Within PBE, trigonal Cr₅Se₈ (chromium selenide) [P3̄m1] (at 2 gigapascals) is found to have a theoretical band gap of 0.00 eV.

Measurements on Mg2Si (Fm-3m) find a band gap of 0.77 eV (extrapolated to 0 K). cubic dimagnesium silicide [Fm3̄m] was studied in LDA (remark: doubtful: the gap is so narrow that the bands may be crossed or inverted), where its theoretical band gap equals 0.11 eV.

Within GW (G0W0@PBE), tetragonal yttrium oxide chloride (+1.12% shear deformation between [001] and [100]) is found to have a theoretical band gap of 6.83 eV.

monoclinic ordered InP₀.₃₇₅As₀.₆₂₅ [Pm] (Pm site ordering, fraction of unlike pairs = 50%) was studied in HSE06, where its theoretical band gap equals 0.75 eV.

GaAl3Sb2As2 [Pm] (+2% uniaxial strain along [010], other dimensions held) was studied in PBEsol, where its theoretical band gap equals 0.26 eV.

Within LDA, tetragonal ordered Al₀.₇₅In₀.₂₅N [I4/mmm] (in the Sc₃InN₄ lattice) is found to have a theoretical band gap of 0.81 eV.

Within PW91, a nanosheet of WSeTe is found to have a theoretical band gap of 1.35 eV.

trigonal CaMn₂Sb₂ (calcium manganese antimonide) [P3̄m1] was studied in r2SCAN, where its theoretical band gap equals 0.41 eV.